Pd by AM05 → B0 205 GPa; vs observed: bulk modulus 184 GPa (fcc)
LiBS2 in R3m, no. 160 by HSE06@PBE → theoretical direct gap Eg,dir 2.139 eV
Zn3S2Se in P63mc, no. 186 by HSEsol → theoretical Eg 2.65 eV
Tl2As2SnS6 in P-3, no. 147, (0001) in-plane biaxial strain of +2.4% by GW (G0W0 from PBE) → theoretical Eg 1.39 eV; vs observed: unstrained Tl2As2SnS6 (P-3): optical gap 1.68 eV (at an unstated temperature, by diffuse reflectance)
SrCd2As2 in P-3m1, no. 164 by r2SCAN → theoretical Eg 0.67 eV
TiTaCSi in R3m by PBE → E_f -0.59 eV per atom
AgZn in R-3m, no. 166 by PBEsol → D_calc 9.350 g/cm³, mean distance to the closest neighbouring atom 2.746 Å, length of lattice vector a 2.840 Å, cell parameter along the c axis 13.22 Å, average distance from the Ag site to its 12 nearest neighbors 2.793 Å
ZnTe, (110) in-plane biaxial strain of -2% by r²SCAN+D3(BJ) → strain energy 7.385 meV atom⁻¹, avg. in-plane stress (+ = tension) -2.123 GPa
anatase TiO2 in I41/amd, -3% biaxial strain in the (001) plane by PBE → volume per atom 11.5 Å3/atom; vs observed: unstrained TiO2 (I41/amd): volume 12.01 Å³/atom (diffraction)
Ti3CuAl2 in P2/m, no. 10 by PET-OMat-S (machine-learned potential) → shear modulus (VRH average) 47.77 GPa, VRH Young's modulus 125.3 GPa, Poisson's ratio (Hill) 0.311, polycrystalline longitudinal sound velocity 6.117 km/s, transverse wave speed cT in a polycrystalline solid 3.204 km/s, elastic-constant Debye temperature TD 427.7 K
Pt6GeSi2 in P-62m, -1% biaxial strain in the (0001) plane by PBE → theoretical Eg 0.00 eV
Pb2MgMoO6 in C2/m, no. 12 by revPBE+U → relative total energy (I4/m phase taken as zero) -2.51 meV atom⁻¹
WMoTa2S8 in P3m1 by PBE → D(E) averaged from about 0.4 eV below to about 0.4 eV above EF 0.315 states/eV per atom
Sc6AlB2Sb in P4/mmm by PET-OMAD-S (machine-learned potential) → shear modulus (VRH average) 67.03 GPa, VRH Young's modulus 158.1 GPa, elastic constant C11 193.0 GPa, elastic constant C12 26.93 GPa, elastic constant C13 26.51 GPa, elastic constant C33 193.3 GPa
CoAuCu2Sn4 in P3m1, -3% uniaxial strain along [11-20] by PBE → length of lattice vector a 4.148 Å, cell parameter along the c axis 10.71 Å, D_calc 9.142 g/cm³, mean distance to the closest neighbouring atom 2.629 Å, minimum distance from Co to its nearest neighbors 2.538 Å, distance from Co to its farthest first-shell neighbor 2.719 Å
Ag2MnSnS4 in I-42m, no. 121, (001) in-plane biaxial strain of +1% by PBEsol → εzz (z normal to the (001) plane) -1.446 %